Simulation summary

Q: What does hybrid DFT (HSE06) give for GaInZnO₄ (P2/m)?
A: The enthalpy of formation is -1.74 eV per atom.

Task: estimate the r²SCAN+rVV10 result for ZnLiKGeAs₄ (I4̄).
Answer: ρ_calc 3.86 g/cm³, formation energy with respect to competing phases 53 meV/atom and cohesive energy 2.95 eV per atom

Q: What does hybrid DFT (HSE06) give for SrGe₄O₉ (P321)?
A: The calculated minimum direct band gap is 5.16 eV.

Q: What does DFT (LDA) give for the (112̄0) surface of Rh₅La₆ (P3̄1m)?
A: The surface formation energy is 1.08 J/m^2.

Q: What does DFT (r2SCAN) give for Ti₃B₄ (Immm)?
A: The crystal elongation from the Wulff construction is 1.01, the flatness of the Wulff construction is 1.28, the area-weighted mean surface energy from the Wulff construction is 2.91 J/m^2, the ΔEf (5 nm particle) is -0.761 eV per atom and the Wulff crystal sphericity is 0.91.

Q: What does DFT (r2SCAN) give for Al₆ZnRu₅ (Immm)?
A: The magnetization M is 0.00 Bohr magnetons per atom.

Task: estimate the hybrid DFT (HSE06) result for B₂₅C₆N₂₅ (Pm).
Answer: volume 10.8 A^3/atom

Q: What does a calculation of Ce³⁺'s light (r²SCAN+U ΔSCF and a learned potential's force constants) give for LaOBr (P4/nmm)?
A: The bandwidth of each component of the Ce³⁺ emission doublet at 300 K is 284 meV.

Task: estimate the DFT (r2SCAN) result for Nb₆K₂P₃S₆ (Pmc2₁).
Answer: elastic shear modulus 43 GPa and Young's modulus 109 GPa

Task: estimate the DFT (r2SCAN) result for the (011) surface of TiCuKSe₂S (Cmcm).
Answer: WF 4.51 eV

Q: What does DFT (r2SCAN) give for IrRuSiP (P2₁/c)?
A: The volume is 13.8 A^3/atom.

Task: estimate the DFT (r2SCAN) result for CrTi₄C₅ (I4/m).
Answer: magnetization M 0.00 Bohr magnetons per atom

Q: What does DFT (r2SCAN) give for Co3NiPd2 (Pm)?
A: The magnetization M is 1.22 Bohr magnetons per atom.

Q: What does DFT (r2SCAN) give for NiBa₄O₅ (I4/m)?
A: The volume is 18.5 A^3/atom.

Q: What does hybrid DFT (HSE06) give for CuO2 (Pbca)?
A: The magnetization M is 0.00 Bohr magnetons per atom.

Q: What does hybrid DFT (HSE06) give for Zn₄YKP₄ (P3̄m1)?
A: The calculated Eg is 0.78 eV.